Simulation summary

InAl2P2As (space group P3m1, no. 156) | PBEsol | calculated widest band gap in the vicinity of the Fermi level 1.271 eV | calculated energy gap between occupied and unoccupied states 1.271 eV
ottemannite Sn2S3 (space group Pnma, no. 62) | PW91 | calculated widest band gap in the vicinity of the Fermi level 0.447 eV | calculated energy gap between occupied and unoccupied states 0.447 eV; vs experiment: band gap = 1.1 eV (single crystal, 300 K, indirect, XPS and IPES)
In3Al2P5 (space group Imm2), neutral P vacancy (site 1 of 3), 30-atom cell | HSE03 | calculated widest band gap in the vicinity of the Fermi level 0.999 eV | calculated energy gap between occupied and unoccupied states 0.246 eV | net spin magnetisation per cell 0.999 Bohr magnetons | max. atomic spin moment m_s 0.186 Bohr magnetons; vs experiment: In3Al2P5 (alloy, P63mc): band gap = 2.23 eV (nanostructure, 300 K, photoluminescence)
magnesium zinc selenide MgZnSe2 (space group P3m1, no. 156), P_{Se} (next to 1 Mg and 3 Zn), under -0.8% of biaxial strain in the (0001) plane, 1 in 18 | PBE | calculated widest band gap in the vicinity of the Fermi level 1.891 eV | calculated energy gap between occupied and unoccupied states 0.000 eV
InAlN2 (space group Pna21) | rSCAN | calculated widest band gap in the vicinity of the Fermi level 2.055 eV | calculated energy gap between occupied and unoccupied states 2.055 eV; vs experiment: Al0.5In0.5N (alloy, wurtzite, P63mc): optical gap = 2.56 eV (film, sputtered on sapphire, degenerate n-type 10^20-10^21 cm-3, Burstein-Moss shifted)
tetragonal ZrO2, under -1.2% of biaxial strain in the (001) plane | HSE06@PBE | calculated widest band gap in the vicinity of the Fermi level 6.152 eV | calculated energy gap between occupied and unoccupied states 6.152 eV; vs experiment: unstrained ZrO2 (tetragonal, P42/nmc): band gap = 5.8 eV
indium gallium aluminum phosphide InGa4AlP6 (space group P3m1, no. 156), neutral v_{P} (site 1 of 6), 36-atom cell | PBE (remark: doubtful: the moment doesn't fit the electron count, so bands are partly filled on this k-mesh) | calculated widest band gap in the vicinity of the Fermi level 0.716 eV | calculated energy gap between occupied and unoccupied states 0.000 eV
Li6O2ClBr (space group P4/mmm), neutral Cl-on-Br antisite, 40-atom cell | rSCAN | calculated widest band gap in the vicinity of the Fermi level 5.285 eV | calculated energy gap between occupied and unoccupied states 5.285 eV
Ca3GeS (space group Pnma), N substituting for S, 25% N | LDA | calculated widest band gap in the vicinity of the Fermi level 0.633 eV | calculated energy gap between occupied and unoccupied states 0.000 eV
indium gallium aluminum nitride InGaAl4N6 (space group P3m1, no. 156), neutral In_{Al} (site 1 of 4), 36-atom cell | HSE06@PBE (remark: doubtful) | calculated widest band gap in the vicinity of the Fermi level 2.667 eV
Ge4STe3 (space group Cm, no. 8) | PBE | calculated widest band gap in the vicinity of the Fermi level 0.347 eV | calculated energy gap between occupied and unoccupied states 0.347 eV
Ga2InP3 (space group P3m1) | PBEsol | calculated widest band gap in the vicinity of the Fermi level 0.939 eV | calculated energy gap between occupied and unoccupied states 0.939 eV
Sn2GeSe6, neutral Sn_{Se} (next to 1 Ge and 2 Sn) in a sheet, 27-atom cell | PBE | calculated widest band gap in the vicinity of the Fermi level 0.376 eV | calculated energy gap between occupied and unoccupied states 0.122 eV
HfZrSi2O8 (space group Pm, no. 6), neutral v_{O} (site 4 of 8), 24-atom cell | HSE06 (remark: doubtful) | calculated widest band gap in the vicinity of the Fermi level 2.748 eV
MgZn5O6 (space group P3m1), neutral Mg-on-Zn antisite (site 5 of 5), 36-atom cell | HSE06@PBE | calculated widest band gap in the vicinity of the Fermi level 2.807 eV | calculated energy gap between occupied and unoccupied states 2.807 eV
hafnium platinum silicide HfPtSi (space group F-43m, no. 216), neutral Si_{i}, 24-atom cell | PBE0@PBE | calculated widest band gap in the vicinity of the Fermi level 0.936 eV | calculated energy gap between occupied and unoccupied states 0.936 eV